Computed values

1. trigonal Cs3Sb2Br9 in P-3m1, +2% uniaxial strain along [1-100]: WC lowest Γ-point phonon frequency excluding acoustic modes (imaginary reported as negative) 14.20 cm^-1
2. Ba3NSb in Pm-3m, on the lattice of Sr3NSb: DFT-PBE lowest Γ-point phonon frequency excluding acoustic modes (imaginary reported as negative) -284.1 cm^-1
3. AlAs2Ga2Sb in Imm2, uniaxial [100] strain of -1.5%: DFT-PBEsol lowest Γ-point phonon frequency excluding acoustic modes (imaginary reported as negative) 58.03 cm^-1
4. Al2AsGa2P3 in Amm2, +2.4% uniaxial deformation along [010], cell otherwise fixed: DFT-PBE lowest Γ-point phonon frequency excluding acoustic modes (imaginary reported as negative) 80.46 cm^-1, average ε∞ 10.08, directionally averaged long-wavelength refractive index 3.175
5. Br3ClLi4 in Pm-3m: DFT-PBE (remark: doubtful) lowest Γ-point phonon frequency excluding acoustic modes (imaginary reported as negative) -93.23 cm^-1
6. As2Se3 (arsenic triselenide), nanosheet, uniaxially strained by +1.6% along a shortest lattice vector, transverse dimensions unchanged: PET-MAD-S 1.6 (machine-learned potential) (remark: doubtful: it relaxed to a cell whose proportions differ from the given one's by over 8%) lowest Γ-point phonon frequency excluding acoustic modes (imaginary reported as negative) 23.21 cm^-1
7. BaNbO4Sr in I4mm: MACE-MPA-0 (machine-learned potential) lowest Γ-point phonon frequency excluding acoustic modes (imaginary reported as negative) 35.51 cm^-1
8. AlBaGe in P-6m2, under biaxial strain of +1.5% in the (0001) plane: PET-OMAD-S (machine-learned potential) lowest Γ-point phonon frequency excluding acoustic modes (imaginary reported as negative) 45.31 cm^-1
9. GeMg2O6Sn in R3: MACE-MPA-0 (machine-learned potential) lowest Γ-point phonon frequency excluding acoustic modes (imaginary reported as negative) 159.4 cm^-1
10. Ba2ZrSnO6 in P4/mmm, +1% biaxial strain in the (001) plane: DFT-PBEsol lowest Γ-point phonon frequency excluding acoustic modes (imaginary reported as negative) 82.70 cm^-1
11. zinc-blende indium phosphide in F-43m, uniaxial [110] strain of -0.5%: DFT-PBEsol lowest Γ-point phonon frequency excluding acoustic modes (imaginary reported as negative) 295.6 cm^-1
12. Al2LiNaO4 in Pc: MACE-MPA-0 (machine-learned potential) lowest Γ-point phonon frequency excluding acoustic modes (imaginary reported as negative) 143.1 cm^-1
13. O4SiSn in I41md: SevenNet-0 (machine-learned potential) lowest Γ-point phonon frequency excluding acoustic modes (imaginary reported as negative) -153.2 cm^-1
14. half-Heusler yttrium platinum antimonide, +2% equibiaxial strain in (001), other strain components zero: DFT-PBE lowest Γ-point phonon frequency excluding acoustic modes (imaginary reported as negative) 106.2 cm^-1
15. I2N2TiZr in Pmm2: PBE+D3(BJ) lowest Γ-point phonon frequency excluding acoustic modes (imaginary reported as negative) 39.74 cm^-1
16. ZrTiO4 (zirconium titanate) in I-4m2: DFT-PBE lowest Γ-point phonon frequency excluding acoustic modes (imaginary reported as negative) -168.8 cm^-1
17. GaSe, sheet: DFT (LDA) lowest Γ-point phonon frequency excluding acoustic modes (imaginary reported as negative) 54.97 cm^-1
18. AlN (aluminum nitride) in F-43m, under biaxial strain of -0.8% in the (110) plane: DFT-PBE lowest Γ-point phonon frequency excluding acoustic modes (imaginary reported as negative) 644.6 cm^-1, average ε∞ 4.595, directionally averaged long-wavelength refractive index 2.144; vs experiment: unstrained AlN (P63mc): refractive index 2.15 (at 413.3 nm); unstrained AlN (zinc blende, F-43m): electronic permittivity 4.2
19. Br3ClCs2Pd in Amm2: DFT-PBEsol lowest Γ-point phonon frequency excluding acoustic modes (imaginary reported as negative) 50.85 cm^-1
20. In4P3Sb in R3m: PET-OMAD-S (machine-learned potential) lowest Γ-point phonon frequency excluding acoustic modes (imaginary reported as negative) 25.43 cm^-1
21. TlBiS2 (thallium bismuth sulfide) in R-3m, uniaxial [11-20] strain of -3.6%: DFT-r2SCAN lowest Γ-point phonon frequency excluding acoustic modes (imaginary reported as negative) 38.77 cm^-1
22. Hg2SSe in P3m1: PET-OMat-S (machine-learned potential) lowest Γ-point phonon frequency excluding acoustic modes (imaginary reported as negative) 23.84 cm^-1
23. β-tin silicon: DFT-PBEsol lowest Γ-point phonon frequency excluding acoustic modes (imaginary reported as negative) 128.5 cm^-1
24. Cs2PtCl4 (cesium tetrachloroplatinate) in P4/mmm: DFT-PBE lowest Γ-point phonon frequency excluding acoustic modes (imaginary reported as negative) 48.10 cm^-1
25. cubic CsPbF3 in Pm-3m: CHGNet 0.3.0 (machine-learned potential) lowest Γ-point phonon frequency excluding acoustic modes (imaginary reported as negative) -104.8 cm^-1
26. wolframite nickel tungstate, uniaxial [100] strain of +2%: DFT-r2SCAN (remark: not the ground state) lowest Γ-point phonon frequency excluding acoustic modes (imaginary reported as negative) 95.14 cm^-1
27. 4H-silicon carbide, under biaxial strain of +3% in the (0001) plane: DFT-PBE lowest Γ-point phonon frequency excluding acoustic modes (imaginary reported as negative) 190.2 cm^-1, average ε∞ 7.293, directionally averaged long-wavelength refractive index 2.701, optical birefringence (extraordinary minus ordinary) -0.002; vs experiment: SiC (4-layer polytype, P63mc): size of the birefringence 0.0543 (doped, at 584 nm, interference fringes in a prism); unstrained SiC (4H, P63mc): electronic permittivity 6.78 (along c), refractive index 2.6
28. cuprite (cuprous oxide): DFT-PBE lowest Γ-point phonon frequency excluding acoustic modes (imaginary reported as negative) 68.84 cm^-1
29. MoSi2-type AlAu2, at a pressure of 12 GPa: EAM (force field) lowest Γ-point phonon frequency excluding acoustic modes (imaginary reported as negative) 110.5 cm^-1
30. cubic Laves phase lanthanum dialuminide in Fd-3m: DFT-PBE lowest Γ-point phonon frequency excluding acoustic modes (imaginary reported as negative) 111.3 cm^-1
31. AsIn2Sb in P-4m2: PBE+D3 lowest Γ-point phonon frequency excluding acoustic modes (imaginary reported as negative) 41.43 cm^-1
32. FH3Na4 in P4/mmm, shear strain of +0.75% between the [110] and [001] directions: DFT-PBEsol lowest Γ-point phonon frequency excluding acoustic modes (imaginary reported as negative) 100.8 cm^-1